Calculated properties

orthorhombic Al3BSb2As2 in Pmm2 by DFT (LDA) → average volume per atom 22.6 Å³/atom
Ba2TiSnO6 in P4/mmm, -1% biaxial strain in the (001) plane by SevenNet-l3i5 (machine-learned potential) → average volume per atom 13.7 Å³/atom
CaMg2Al2 in Cm by DFT (PBE) → average volume per atom 24.5 Å³/atom
trigonal AlMoN2 in P-3m1 by DFT (PBEsol) → average volume per atom 9.1 Å³/atom
tetragonal ordered HfSn0.5Si0.5O4 in I-4m2 by DFT (PBEsol) → average volume per atom 11.8 Å³/atom
monoclinic Co3Cu2 in C2/m, -0.8% (100) biaxial strain by MEAM (force field) → average volume per atom 11.5 Å³/atom
InN in P-6m2 by DFT (LDA) → average volume per atom 12.6 Å³/atom [expt.: InN (P63mc): volume = 15.39 Å³/atom (diffraction)]
trigonal ordered Mg0.5Zn0.5O in P3m1 by PET-MAD-S 1.6 (machine-learned potential) → average volume per atom 11.8 Å³/atom
orthorhombic ordered Ge0.75Si0.25 in Pmn2_1, under uniaxial strain of +0.75% in the [001] direction by Tersoff (force field) → average volume per atom 22.0 Å³/atom
trigonal AlAsO4 in P3_121 by MACE-MPA-0+D3(BJ) (machine-learned potential) → average volume per atom 13.9 Å³/atom [expt.: volume = 13.63 Å³/atom (293 K, diffraction)]
cubic Pb2SrIrO6 in Fm-3m, at 12 GPa by CHGNet 0.3.0 (machine-learned potential) → average volume per atom 14.3 Å³/atom
Ge3S2Te in I4/mmm by DFT (PBE) → average volume per atom 22.8 Å³/atom
trigonal Se in P3_121 by PET-MAD-S 1.6+D3(BJ) (machine-learned potential) (remark: doubtful: it relaxed to a cell whose proportions differ from the given one's by over 8%) → average volume per atom 27.6 Å³/atom [expt.: volume = 27.26 Å³/atom (diffraction)]
hexagonal BSb in P6_3mc by DFT (PBEsol) → average volume per atom 17.7 Å³/atom
pyrite-type OsSe2, -1.2% (001) biaxial strain by MACE-MPA-0 (machine-learned potential) → average volume per atom 17.6 Å³/atom [expt.: unstrained OsSe2 (Pa-3): volume = 17.52 Å³/atom (diffraction)]
GeSb2S4 in R-3m, -0.5% biaxial strain in the (0001) plane by rVV10 → average volume per atom 23.2 Å³/atom
HfSi in Cmmm by DFT (PBEsol) → average volume per atom 17.1 Å³/atom [expt.: HfSi (Pnma): volume = 16.97 Å³/atom (diffraction)]
cubic perovskite SrTiO3, -1% (110) biaxial strain by rigid-ion Morse (force field) → average volume per atom 11.9 Å³/atom [expt.: unstrained SrTiO3 (Pm-3m): volume = 11.91 Å³/atom (diffraction)]
tetragonal SmAsO4 in I4_1/a by MACE-MPA-0 (machine-learned potential) → average volume per atom 12.8 Å³/atom
W3Mo2 in Fmmm, -1% biaxial strain in the (001) plane by PET-MAD-S 1.6 (machine-learned potential) → average volume per atom 15.7 Å³/atom
tetragonal Ga2AlP3 in I-4m2, +1.5% (001) biaxial strain by GFN1-xTB (tight binding) → average volume per atom 22.4 Å³/atom
Te in Pm-3m, started as R-3m by r2SCAN+D3(BJ) → average volume per atom 31.8 Å³/atom [expt.: Te (P3121): volume = 33.99 Å³/atom (diffraction)]
monoclinic ordered Sc0.875In0.125N in C2/m, +0.5% (010) biaxial strain by PET-MAD-S 1.6 (machine-learned potential) → average volume per atom 11.5 Å³/atom
orthorhombic ZrSi2O6 in C222, +3.6% (001) biaxial strain by DFT (r2SCAN) → average volume per atom 17.4 Å³/atom
ilmenite-type MnSnO3 in R-3, -3% biaxial strain in the (0001) plane by rigid-ion Morse (force field) → average volume per atom 11.7 Å³/atom [expt.: unstrained MnSnO3 (R-3): volume = 12.02 Å³/atom (diffraction)]
L10 FeNi by SevenNet-0 (machine-learned potential) → average volume per atom 11.3 Å³/atom [expt.: volume = 11.49 Å³/atom (diffraction)]
tetragonal ordered MnS0.5Se0.5 in P4mm by rVV10 → average volume per atom 20.9 Å³/atom
In3AlN2As2 in Cmm2 by PET-MAD-S 1.6 (machine-learned potential) → average volume per atom 19.8 Å³/atom
rhombohedral MgInAlO4 in R3m, at 3 GPa by DFT (PBE) → average volume per atom 11.3 Å³/atom
TeF4 in P212121 by PBE+D3(BJ) → average volume per atom 16.1 Å³/atom [expt.: volume = 16.07 Å³/atom (diffraction)]
rhombohedral VHfCN in R3m by DFT (PBEsol) → average volume per atom 10.2 Å³/atom
rhombohedral Ti4C3N in R-3m, +2.4% (0001) biaxial strain by CHGNet 0.3.0 (machine-learned potential) → average volume per atom 10.3 Å³/atom